First-principles data

1. monoclinic Ca2YAgS4 in P2/m: DFT-r2SCAN isochoric specific heat at 298 K 0.459 J/(g K)
2. Ag2MoO4 in Fd-3m, holes: HSE06+SOC Seebeck coefficient at 600 K (doping 1e+18 per cm³) 783 μV/K, Seebeck coefficient at 600 K (doping 1e+19 per cm³) 585 μV/K, Seebeck coefficient at 600 K (doping 1e+20 per cm³) 389 μV/K, Seebeck coefficient at 600 K (doping 1e+21 per cm³) 212 μV/K
3. xenotime YPO4: DFT-r2SCAN (remark: without LO-TO splitting) highest zone-center phonon 1057 cm⁻¹; vs experimental value: highest zone-centre phonon 1058 cm⁻¹ (Raman)
4. monoclinic BaGaTaO5 in C2/c, holes: HSE06+SOC highest power factor over relaxation time (300 K) 12 ×10¹⁰ W/(m K² s), highest power factor over relaxation time (600 K) 18 ×10¹⁰ W/(m K² s), highest power factor over relaxation time (900 K) 22 ×10¹⁰ W/(m K² s)
5. tetragonal BaAl4As2O12 in I4/m, at 600 kelvin: DFT-r2SCAN lattice thermal conductivity within one 100 nm grain (a) 3.9 W/(m K), lattice thermal conductivity within one 100 nm grain (b) 3.9 W/(m K), lattice thermal conductivity within one 100 nm grain (c) 6.1 W/(m K)
6. triclinic LiH4IO6·H2O in P-1, holes: HSE06+SOC Seebeck coefficient at 300 K (doping 1e+18 per cm³) 681 μV/K, Seebeck coefficient at 300 K (doping 1e+19 per cm³) 483 μV/K, Seebeck coefficient at 300 K (doping 1e+20 per cm³) 288 μV/K, Seebeck coefficient at 300 K (doping 1e+21 per cm³) 108 μV/K
7. RbCeTe2 in R-3m: r²SCAN+rVV10 mean on site force constant (Rb) 30 N/m, mean on site force constant (Ce) 95 N/m, mean on site force constant (Te) 65 N/m
8. Ba3Zn5In2O11 in F-43m, holes: r²SCAN+SOC (remark: The holes are so heavy that they may hop rather than move in bands, which the calculation assumes) Seebeck coefficient at 300 K (doping 1e+18 per cm³) 760 μV/K, Seebeck coefficient at 300 K (doping 1e+19 per cm³) 562 μV/K, Seebeck coefficient at 300 K (doping 1e+20 per cm³) 363 μV/K, Seebeck coefficient at 300 K (doping 1e+21 per cm³) 165 μV/K